Q: What does PET-OMat-S (machine-learned potential) give for intermetallic Ca₂AuGa (Fm3̄m) (remark: without LO-TO splitting)?
A: The top optical phonon is 187 cm-1.

Q: What does PET-OMAD-S (machine-learned potential) give for Hg₄SeTe₃ (Amm2) (remark: without LO-TO splitting)?
A: The top optical phonon is 150 cm-1.

Task: estimate the r²SCAN result for GaAlP2 (R-3m) (remark: without LO-TO splitting).
Answer: top optical phonon 469 cm-1

Task: estimate the r²SCAN result for Mg2SiO4 (Fd-3m) (-3.6% biaxial strain in the (001) plane, other dimensions held) (remark: without LO-TO splitting).
Answer: top optical phonon 903 cm-1
In the lab, unstrained Mg2SiO4 (spinel, Fd-3m) shows a highest zone-centre phonon of 837 cm⁻¹ (powder, micro-Raman).

Task: estimate the HSE06 result for MgCd₂Zn₄O₇ (magnesium cadmium zinc oxide) (Cm) (-1% biaxial strain in the (001) plane) (remark: without LO-TO splitting).
Answer: top optical phonon 562 cm-1

Task: estimate the MACE-MPA-0 (machine-learned potential) result for intermetallic TiV₃Ru₄ (P4/mmm) (remark: without LO-TO splitting).
Answer: top optical phonon 299 cm-1

Q: What does vdW-DF2 give for SrSnS₂ (strontium tin sulfide) (R3̄m) (remark: without LO-TO splitting)?
A: The top optical phonon is 231 cm-1.

Task: estimate the BEEF-vdW result for double perovskite Sr2AlTaO6 (Fm-3m) (+2.4% uniaxial strain along [001]) (remark: without LO-TO splitting).
Answer: top optical phonon 821 cm-1